Computed values

r2SCAN run on Ag6CrF12 in R-3 finished: (ρλ)_max (worst transport axis) = 385 ×10⁻¹⁶ Ω m², charge-current spin polarization P_j = 100 %
r²SCAN+rVV10 run on Ba4Bi6Se13 in P21/m finished: barycentre of the filled part of the Se 4p band referenced to the valence band edge E_v = -2.00 eV
r2SCAN run on MgNiCuZn in F-43m finished: V/N = 13.0 A^3/atom
r²SCAN+rVV10 run on Cs2SbCl6 in I41/amd finished: E_f = -1.70 eV per atom
r2SCAN run on ZnSc6S4 in Cmcm finished: calculated E_gap = 0.00 eV
r2SCAN run on NaAcBe2H8 in P-3 finished: Be–H nearest-neighbor distance = 1.41 angstrom, Na–H nearest-neighbor distance = 2.26 angstrom, Ac–H nearest-neighbor distance = 2.52 angstrom
r²SCAN+U+rVV10 run on TlMnAuCl6 in C2 finished: E_f = -0.94 eV per atom
GW (G0W0@r²SCAN) run on CaMnO3 in Pnma finished: calculated E_gap = 2.27 eV; vs observed: band gap 1.55 eV (onset of optical conductivity)